Simulation summary

- orthorhombic Nb1 Se8 W3 (Pmm2, No. 25), uniaxial strain ε = +1.2% along [100]: PBE+D3(BJ) a 3.357 Å, cell length b 12.63 Å, unit-cell parameter c 5.732 Å, ρ_calc 8.718 g/cm³, mean nearest-neighbour distance 2.541 Å, minimum first-shell distance around Nb 2.572 Å
- tetragonal Mn1 Zn3 (P4/mmm, No. 123), +1.6% equibiaxial strain in (001): PET-OMat-S (machine-learned potential) volume per atom 13.1 A^3/atom [experiment: unstrained Mn1 Zn3 (Pm-3m): volume = 14.38 Å³/atom (diffraction)]
- MoSSe (P3m1), +1.5% biaxial strain in the (0001) plane: PBE+D3(BJ) a 3.259 Å, unit-cell parameter c 24.66 Å, ρ_calc 6.060 g/cm³, mean nearest-neighbour distance 2.464 Å, minimum first-shell distance around S 2.415 Å, maximum first-shell bond length around sulfur 2.426 Å [experiment: MoSSe (P3m1): a = 3.25 Å (film, 1 layer, 13 K, STM height profile)]
- trigonal Se1 Te1 V1 (P3̄m1, No. 164), 10% unlike-species pairs, P3̄m1 ordering: LDA (remark: doubtful: it includes the strain energy of another functional's geometry) energy relative to the P6̄m2 ordering with 30% unlike pairs -12.37 meV/atom
- Pb4SnSe5 (I4/mmm), -1.5% biaxial strain in the (001) plane: PBEsol energy relative to the unstrained structure 6.150 meV/atom, mean in-plane stress σ_∥ (positive = tensile) -2.398 GPa
- trigonal Pb1 Te2 Zn1 (P3m1, No. 156): rVV10 directional harmonic mean hole mass ⟨1/m_h*⟩⁻¹ 0.380 m_0
- rhombohedral Ge1 Mg1 N2 (R3m, No. 160): PBEsol elastic modulus C33 304.6 GPa, elastic modulus C44 52.25 GPa, Hill-averaged Poisson ratio 0.285, longitudinal sound velocity v_l (polycrystalline) 7.330 km s⁻¹, transverse elastic wave velocity in the polycrystal 4.021 km s⁻¹, Θ_D (elastic) 583.5 K
- trigonal ordered MgS₀.₅Se₀.₅ (P3m1, No. 156): PBEsol frequency of the lowest Γ-point optical mode (negative values denote imaginary frequencies) 69.44 cm^-1